DFT results

## MgCd4O5 (space group Cm)
HSE03 results
computed lowest direct bandgap: 1.289 eV

## Si₂GeSn (space group P4̄m2), (001) plane strained biaxially by -2.4%
DFT-LDA results
remark: doubtful: the gap is so narrow that the bands may be crossed or inverted
computed lowest direct bandgap: 0.235 eV

## In₃PAs₂ (space group P3m1)
DFT (PBE) results
remark: doubtful: the gap is so narrow that the bands may be crossed or inverted
computed lowest direct bandgap: 0.035 eV
experimental value: In3PAs2 (alloy, F-43m): band gap = 0.7 eV (0 K, transmission edge and photoluminescence)

## ScGa₂Al₂N₅ (space group C2/m), at the lattice parameters of ScIn₂Al₂N₅
DFT (PBE) results
computed lowest direct bandgap: 1.682 eV

## PbCd₂F₆ (space group I4/mmm)
DFT (PBE) results
computed lowest direct bandgap: 3.317 eV

## magnesium germanium nitride (MgGeN₂) (space group R3̄m), (0001) plane strained biaxially by +1%
HSE06@PBE results
computed lowest direct bandgap: 3.968 eV
experimental value: MgGeN2 (Pna21): band gap = 4.28 eV (film, optical transmittance)

## SiGe (space group Imm2)
HSEsol results
computed lowest direct bandgap: 1.697 eV

## ruthenium diphosphide (RuP₂) (space group Pnnm), at the lattice parameters of RuAs₂
rev-vdW-DF2 results
computed lowest direct bandgap: 0.726 eV

## Hf2ZrSnO8 (space group Pmm2)
rSCAN results
computed lowest direct bandgap: 2.908 eV

## zinc-blende GaN (space group F-43m), at 4 GPa
PBE+D3(BJ) results
computed lowest direct bandgap: 1.719 eV
experimental value: GaN (zincblende, F-43m) at ambient pressure: band gap = 3.3 eV (direct)

## GeSiO₄ (space group F4̄3m)
DFT (PBE) results
computed lowest direct bandgap: 4.068 eV

## Sr₃In₃Si₂TaO₁₄ (space group P321)
HSE06 hybrid DFT results
computed lowest direct bandgap: 4.742 eV

## SnSe, sheet
HSE06 hybrid DFT results
remark: doubtful: the k-points may have missed a band edge, or a crossing of bands
computed lowest direct bandgap: 1.166 eV

## MoSSe (space group P-6m2), -1.5% biaxial strain in the (0001) plane
HSE06 hybrid DFT results
computed lowest direct bandgap: 1.625 eV

## zinc-blende SnC (space group F-43m)
GW (G₀W₀@PBE) results
computed lowest direct bandgap: 1.052 eV

## MgTlH₃ (space group Pm3̄m), (110) plane strained biaxially by +1%
HSE06@PBE results
computed lowest direct bandgap: 3.657 eV

## SrAl₂ZrO₆ (space group P4/mmm), pressurized to 8 GPa
HSE06@PBE results
computed lowest direct bandgap: 4.349 eV

## LiCuS₂ (space group Pnnm), -4.5% biaxial strain in (010), no Poisson relaxation
r2SCAN meta-GGA results
computed lowest direct bandgap: 0.970 eV

## MgZn₂Te₃ (space group Cm)
r2SCAN meta-GGA results
computed lowest direct bandgap: 1.829 eV

## cesium sulfide (Cs₂S) (space group Fm3̄m)
HSE06 hybrid DFT results
computed lowest direct bandgap: 3.340 eV

## CdZnSeTe (space group P3m1)
r2SCAN meta-GGA results
computed lowest direct bandgap: 0.364 eV

## LuScTa₂O₈ (space group P2)
revPBE results
computed lowest direct bandgap: 4.015 eV

## Mo4S6SeTe (space group Pm), +0.75% shear strain between [010] and [001]
HSE06@PBE results
computed lowest direct bandgap: 1.646 eV

## Bi2Te3, sheet
PBE+D3(BJ) results
computed lowest direct bandgap: 1.269 eV